Simulation summary

Compound	Symmetry	Case	Theory	Remark	Result	measured
IrLiS2	P63/mmc	-	GGA-PBEsol	-	ΔEf -0.7 eV/atom	-
InGaO3	R3c	+0.75% biaxial strain in the (0001) plane	HSE06+BSE	-	real part of the complex refractive index at 589 nm with excitonic effects 2.124	-
scandium digermanide (ScGe2)	Cmcm	ε_biax = -1% in the (001) plane	HSE12s	-	calculated energy gap 0.0 eV	unstrained ScGe2 (Cmcm): band gap = 0 eV (a metal, no gap)
P2TiW	P-3m1	-	MACE-MPA-0 (machine-learned potential)	-	frequency of the lowest Γ-point optical mode (negative values denote imaginary frequencies) 170.5 1/cm	-
CdSnO3	Cmcm	-	N12	doubtful	mean electronic dielectric constant ε∞ 5.207; direction-averaged n(0) 2.282	-
Mg6O7Zn	R-3m	-	r²SCAN	-	ΔEf -2.8 eV/atom	-
As4CoZr2	P-4m2	-	r²SCAN	-	ΔEf -0.8 eV/atom	-
Ba2O5Sb2	P21/c	-	GW (G₀W₀@r²SCAN)	-	calculated energy gap 3.1 eV	-
CuLaY2	P4/mmm	-	GGA-PBEsol	-	ρ0λ averaged over transport directions 11.54 10⁻¹⁶ Ω m²; basal-plane ρλ 9.759 10⁻¹⁶ Ω m²; c-axis resistivity–mean free path product 18.16 10⁻¹⁶ Ω m²; isotropic Poisson ratio (VRH) 0.275; speed of sound (longitudinal, polycrystalline) 3.620 km s⁻¹; transverse wave speed cT in a polycrystalline solid 2.017 km s⁻¹	-
CsInTe2	I-4m2	-	GGA-PBEsol	-	C13 15.43 GPa; C33 32.38 GPa; C44 13.22 GPa; isotropic Poisson ratio (VRH) 0.271; speed of sound (longitudinal, polycrystalline) 2.716 km s⁻¹; transverse wave speed cT in a polycrystalline solid 1.523 km s⁻¹	-
Al4SSn2Te	I-4	-	GGA-PBEsol	-	B0 50 GPa	-
1T-hafnium diselenide	P-3m1	uniaxially strained by -0.8% along [1-100]	PET-MAD-S 1.6+D3(BJ) (machine-learned potential)	-	elastic strain energy 0.591 meV per atom; σ (uniaxial, tension positive) -0.931 GPa	-